Simulation summary

At the GGA-PBE level, MnNiSTe (P3m1, no. 156) (remark: doubtful) shows a volume per atom of 17.7 Å³ per atom.
At the GGA-PBEsol level, CdMg₃Se₂S₂ (Pm, no. 6) (2 + 2 superlattice) shows a volume per atom of 24.8 Å³ per atom.
Experiment gives KCl (Fm-3m) a volume of 30.94 Å³/atom (diffraction). At the PET-OMAD-S (machine-learned potential) level, CsCl-type KCl shows a volume per atom of 26.1 Å³ per atom.
According to GGA-PBEsol, TiNbRe₂ (C2/m, no. 12) has a volume per atom of 15.3 Å³ per atom.
According to SevenNet-0 (machine-learned potential), Pb₂GeSi (P-4m2, no. 115) has a volume per atom of 32.6 Å³ per atom.
According to PET-OMAD-S (machine-learned potential), TiAl (P4/nmm) (2 + 2 superlattice) has a volume per atom of 16.2 Å³ per atom.
At the GGA-PBE level, TaMo (Pm-3m) (1 + 1 superlattice) shows a volume per atom of 16.9 Å³ per atom.
In experiments on WSe2 (P63/mmc), the volume is 20.15 Å³/atom (diffraction). At the PBE+D3(BJ) level, 2H-WSe₂ shows a volume per atom of 19.8 Å³ per atom.
According to GGA-PBE, Zr₂CoP (P2₁/m, no. 11) has a volume per atom of 16.7 Å³ per atom.
At the SevenNet-l3i5 (machine-learned potential) level, CoIr (R-3m, no. 166) (1 + 1 superlattice) (remark: not the ground state) shows a volume per atom of 12.7 Å³ per atom.
At the MACE-MPA-0 (machine-learned potential) level, EuCd₂As₂ (P-3m1, no. 164) shows a volume per atom of 25.5 Å³ per atom.
At the GGA-PBEsol level, ZrWN₂ (P-3m1, no. 164) (3 + 3 superlattice) shows a volume per atom of 11.0 Å³ per atom.
At the GFN1-xTB (tight binding) level, Ga₄P₂AsSb (Cm, no. 8) shows a volume per atom of 24.3 Å³ per atom.
According to GGA-PBEsol, HgZnSiS4 (I-4) has a volume per atom of 21.2 Å³ per atom.
At the PET-OMAD-S (machine-learned potential) level, RuPd (R-3m, no. 166) (1 + 1 superlattice) shows a volume per atom of 13.9 Å³ per atom.
According to GGA-PBEsol, Si3GeSn2 (Cm) has a volume per atom of 24.6 Å³ per atom.
According to GGA-PBEsol, AgAuPdSn (Pmn21) has a volume per atom of 17.3 Å³ per atom.
According to PET-OMat-S (machine-learned potential), SnPbGe2P2As2 (Cm) (1 + 1 superlattice) has a volume per atom of 22.6 Å³ per atom.
In experiments on PdGe (Pnma), the volume is 15.75 Å³/atom (diffraction). According to PET-MAD-S 1.6 (machine-learned potential), PdGe (P6₃/mmc, no. 194) has a volume per atom of 17.0 Å³ per atom.
At the r2SCAN meta-GGA level, HfTiTa₂Nb₂C₆ (P3m1, no. 156) (2 + 2 superlattice) shows a volume per atom of 11.2 Å³ per atom.
At the GGA-PBEsol level, ScGaIn₂O₆ (P-3m1, no. 164) (2 + 2 superlattice) shows a volume per atom of 12.2 Å³ per atom.
Experiment gives HfN (Fm-3m) a volume of 11.53 Å³/atom (diffraction). At the MACE-MPA-0 (machine-learned potential) level, HfN (P6₃/mmc, no. 194) shows a volume per atom of 11.7 Å³ per atom.
At the EAM (force field) level, TiAlW₄ (Cmmm, no. 65) (1 + 1 superlattice) shows a volume per atom of 16.6 Å³ per atom.
At the GGA-PBE level, ZrTiN₂ (P-3m1, no. 164) (4 + 4 superlattice) shows a volume per atom of 10.9 Å³ per atom.
According to GGA-PBE, HfTiBC (Pc, no. 7) (2 + 2 superlattice) has a volume per atom of 11.3 Å³ per atom.
At the PET-OMat-S (machine-learned potential) level, InAl2As2Bi (P3m1) shows a volume per atom of 28.2 Å³ per atom.
At the MACE-MPA-0 (machine-learned potential) level, CdZnS₂ (P-4m2, no. 115) shows a volume per atom of 23.0 Å³ per atom.
According to vdW-DF-cx, HfTiN (Pmn2₁, no. 31) has a volume per atom of 13.7 Å³ per atom.
At the SevenNet-l3i5 (machine-learned potential) level, Hf2Zr2H7O (Cmm2) (1 + 1 superlattice) shows a volume per atom of 9.7 Å³ per atom.
At the GGA-PBE level, NiPdSi2 (P21/m) shows a volume per atom of 13.7 Å³ per atom.
At the Stillinger-Weber (force field) level, ZnCdSeTe (P-4m2, no. 115) (2 + 2 superlattice) shows a volume per atom of 28.0 Å³ per atom.
According to MACE-MPA-0 (machine-learned potential), MnFeW₂Si₄ (Pmc2₁, no. 26) (2 + 2 superlattice) has a volume per atom of 13.1 Å³ per atom.